- Co3TlAl2 in P4/mmm: SCAN D(E) averaged from about 0.2 eV below to about 0.2 eV above EF 0.459 states/eV per atom
- LaO₆PtSb in P312, ε_biax = -0.8% in the (0001) plane: GGA-PBEsol (remark: without LO-TO splitting) highest Γ-point phonon frequency 665 cm^-1
- Be2Sn2P3As in C2, +2.4% biaxial strain in the (001) plane: GGA-PBEsol (remark: without LO-TO splitting) highest Γ-point phonon frequency 546 cm^-1
- Cd5SeTe4 in R3m: GGA-PBEsol computed bandgap energy 0.3 eV; vs lab value: Cd5SeTe4 (alloy, F-43m): band gap = 1.43 eV (photoluminescence)
- Nb3WMo6 in Amm2: GGA-PBEsol (remark: doubtful: it relaxed to a cell whose proportions differ from the given one's by over 8%) bulk modulus 256 GPa
- Al2GeTe in I-42d, +0.75% shear strain between [100] and [001]: B3LYP+SOC computed bandgap energy 2.1 eV
- Cu₆InSn in Fm3̄m: GGA-PBEsol formation energy 0.0 eV per atom
- AcAgOSe in P4/nmm, (110)-plane biaxial strain: +1.5%, cell clamped out of plane: r²SCAN+D3(BJ) static relative permittivity 20
- Au₂CuS₄Sb in I4̄2m, fixed Ag₂CuSbS₄ cell: r²SCAN mean nearest-neighbor separation 2.377 angstrom, ⟨dNN⟩ (Au site, 4-fold coordination) 2.509 angstrom
- NiRhY₂ in P4/mmm: LDA (remark: doubtful) D(E) averaged from about 0.2 eV below to about 0.2 eV above EF 0.533 states/eV per atom
- Ta₂Ti₃W in Amm2: EAM (force field) bulk modulus 160 GPa
- Ba₂I₂Te in R3̄m: rVV10 conduction-band effective mass 0.63 m_0